## FrScSe2 (R-3m, no. 166), on the lattice of FrLuSe2
r2SCAN+D3(BJ)-ATM results
lowest optical-branch frequency at the BZ center (negative for an imaginary mode): 47.07 cm-1
relative permittivity εr (electronic contribution, averaged over directions): 5.937
directionally averaged long-wavelength refractive index: 2.437
extraordinary minus ordinary refractive index: -0.237

## MgNi2O3 (C2/m, no. 12)
PBEsol+DMFT results
max. long-lived d moment (PM state): 1.878 μB
instantaneous d-shell moment (maximum over sites): 1.908 μB

## BaCO3 (R3m)
HSEsol results
average volume per atom: 14.6 A^3/atom
experiment: BaCO3 (Pnma): volume 15.19 Å³/atom (diffraction)

## MgIr2Sn2 (P-3m1, no. 164)
PBEsol results
mean density of states in a window of roughly ±0.2 eV centred on EF: 0.403 states/eV per atom

## RuIr5 (Cmmm, no. 65), +1% biaxial strain in the (001) plane
PBEsol results
calculated band gap: 0.00 eV

## Ag3Ga (Pm-3m, no. 221)
r2SCAN results
lowest optical-branch frequency at the BZ center (negative for an imaginary mode): 84.67 cm-1

## ordered ZrS1.5Te0.5 (P3m1, no. 156), on the lattice of Sn2S3Te
rVV10 results
remark: without LO-TO splitting
highest phonon wavenumber at q = 0 (without LO–TO splitting): 303 cm-1

## Mg2Pt6B (Fm-3m, no. 225)
PBEsol results
electrical resistivity at 300 K: 20.3 μΩ-cm